First-principles data

Calculations on rhombohedral Sb$_{2}$Se$_{3}$ (R$\bar{3}$m) (temperature: 300) with self-consistent phonons (a learned potential corrected by r²SCAN+D4, on DFT's structure as the potential relaxed it when warm) yield a lowest static frequency in the superlattice at 300 K by SCPH in a potential corrected to r2SCAN of 16 cm⁻¹, a static frequency of the softest mode that doubles the cell at 300 K by SCPH in a potential corrected to r2SCAN of 16 cm⁻¹, a static frequency of the lowest optical mode at Γ at 300 K by SCPH in a potential corrected to r2SCAN of 47 cm⁻¹, an anharmonicity σ, with zero-point motion, at 300 K by SCPH in a potential corrected to r2SCAN of 0.34, a volume at 300 K by SCPH in a potential corrected to r2SCAN of 27.88 Å³ per atom and a vibrational free energy at 300 K by SCPH in a potential corrected to r2SCAN of -58.0 meV per atom. When Sb2Se3 (Pnma) is measured, the volume is 26.92 Å³/atom (diffraction).